DFT results

LiNiO2 in C2/m, (100) surface, 4.7 Å film | DFT (LDA) | largest single-site spin moment (m<sub>max</sub>): 0.598 Bohr magnetons
MoPO5 in P4/n, neutral Mo vacancy, 28-atom cell | DFT-r2SCAN (remark: doubtful) | largest single-site spin moment (m<sub>max</sub>): 1.520 Bohr magnetons
trigonal NiAs<sub>2</sub>O<sub>6</sub> in P-31m | DFT-PBE | largest single-site spin moment (m<sub>max</sub>): 1.635 Bohr magnetons; vs measured: ordered moment = 2.11 μB (for Ni, neutron powder diffraction)
cubic Gd<sub>3</sub>InN in Pm-3m | DFT-PBEsol | largest single-site spin moment (m<sub>max</sub>): 6.959 Bohr magnetons
zinc-blende CdSe in F-43m, neutral Cd vacancy, 32-atom cell | PBE+D4 | largest single-site spin moment (m<sub>max</sub>): 0.000 Bohr magnetons
shandite-type Co<sub>3</sub>Sn<sub>2</sub>S<sub>2</sub> | RPBE+U (remark: doubtful: the moment doesn't fit the electron count, so bands are partly filled on this k-mesh) | largest single-site spin moment (m<sub>max</sub>): 1.320 Bohr magnetons; vs measured: ordered moment = 0.3 μB (rhombohedral shandite, for Co, earlier transport measurements as cited)
tetragonal HfZr<sub>3</sub>O<sub>8</sub> in I-42m, Zr-site Nb (site 1 of 2), 1 in 6 | DFT-PBE (remark: doubtful) | largest single-site spin moment (m<sub>max</sub>): 0.454 Bohr magnetons
MoGeO4 in Cmmm, (010) surface, 13.4 Å film | DFT-PBE (remark: not the ground state) | largest single-site spin moment (m<sub>max</sub>): 1.205 Bohr magnetons
normal spinel nickel aluminate | DFT-HSE06 | largest single-site spin moment (m<sub>max</sub>): 1.676 Bohr magnetons
MgFeClI<sub>2</sub>Br, ultrathin sheet | LAK | largest single-site spin moment (m<sub>max</sub>): 3.543 Bohr magnetons
tetragonal Fe<sub>2</sub>Co<sub>3</sub>Al (110) surface in P4/mmm, 4.0 Å film | DFT-PBE | largest single-site spin moment (m<sub>max</sub>): 2.775 Bohr magnetons
MoSeTe in P-6m2, neutral Se-on-Mo antisite (next to 6 Se), 24-atom cell | DFT (LDA) | largest single-site spin moment (m<sub>max</sub>): 0.000 Bohr magnetons